Computed values

Within r2SCAN meta-GGA, TiGaAl2 (I4/mmm) (on the lattice of ZrGaAl2) is found to have a density of states within about 0.2 eV of the Fermi level of 0.392 states/eV per atom, a mean Fermi velocity of 5.495 10⁵ m/s, a Drude plasma energy (mean over directions) of 4.391 eV, a Drude plasma energy (in the basal plane) of 4.576 eV, a Drude plasma energy (along c) of 3.997 eV and a resistivity times mean free path, ρλ (mean over directions) of 15.28 10⁻¹⁶ Ω m². Within r2SCAN meta-GGA, In3YSb2Se6 (Cm) is found to have a formation energy of -0.70 eV per atom. Within r2SCAN meta-GGA, Li<sub>2</sub>Ga<sub>2</sub>S<sub>3</sub>Se (C2) (remark: without LO-TO splitting) is found to have a highest zone-center phonon of 376 cm⁻¹. MgGaAlO<sub>4</sub> (R3m) was studied in vdW-DF-cx, where its volume equals 10.4 Å³ per atom. Experiment gives YbMg2Sb2 (P-3m1) a = 4.65, c = 7.54 Å (diffraction). YbMg<sub>2</sub>Sb<sub>2</sub> (P-3m1) was studied in r2SCAN meta-GGA, where its density equals 5.542 g/cm³, its mean distance to the nearest neighbour equals 2.918 Å, its lattice constant a equals 4.647 Å, its lattice constant c equals 7.454 Å and its mean distance from the Mg site to its 7 nearest neighbours equals 3.064 Å. HfMo<sub>3</sub>Zr<sub>2</sub>C<sub>2</sub>N<sub>4</sub> (Amm2) was studied in DFT (PBEsol) (remark: doubtful: the cell and its end members may not have kept one structure), where its energy of mixing from Hf2ZrCN2 and Mo2ZrCN2 in the I4/mmm structure equals -4.392 meV/atom. Nb<sub>2</sub>RuMo (C2/m) was studied in HSE06 hybrid DFT, where its computed band gap equals 0.00 eV. CaMg2PAs (P3m1) was studied in TASK, where its hole mass (harmonic mean over directions) equals 0.406 m_e. TaMoRu4Rh2 (No. 123) was studied in HSE12s, where its computed band gap equals 0.00 eV. ZnTlAsSe (R3m) was studied in optB88-vdW, where its formation energy equals -0.20 eV per atom. Within r²SCAN+D3(BJ)-ATM, Sn<sub>2</sub>Cd<sub>2</sub>ZnTe<sub>5</sub> (R3m) is found to have an electron effective mass of 0.65 electron masses. Within DFT-LDA, Hf<sub>2</sub>V<sub>3</sub>Pt (R-3m) (uniaxial [0001] strain of -0.75%) is found to have a density of states within about 0.2 eV of the Fermi level of 0.856 states/eV per atom. In experiments on unstrained ScB2 (AlB2 type, P6/mmm), the density is 3.642 g/cm³. In experiments on unstrained ScB2 (P6/mmm), a = 3.15, c = 3.52 Å (diffraction). AlB2-type ScB<sub>2</sub> (uniaxial [0001] strain of +1.5%) was studied in DFT (PBEsol), where its lattice constant a equals 3.122 Å, its lattice constant c equals 3.541 Å, its density equals 3.697 g/cm³, its mean distance to the nearest neighbour equals 2.044 Å, its shortest distance from Sc to its first shell of neighbours equals 2.527 Å and its longest distance from Sc to its first shell of neighbours equals 2.527 Å. TiVPd<sub>8</sub> (P4/m) was studied in HSEsol, where its magnetic moment equals 0.30 μB per atom. Within r2SCAN meta-GGA, CuPtSn8 (C222) is found to have a mean distance from Cu to its 8 nearest neighbours of 2.780 Å. Within HSE06 hybrid DFT, NaBO<sub>2</sub> (Cc) is found to have a computed band gap of 6.03 eV.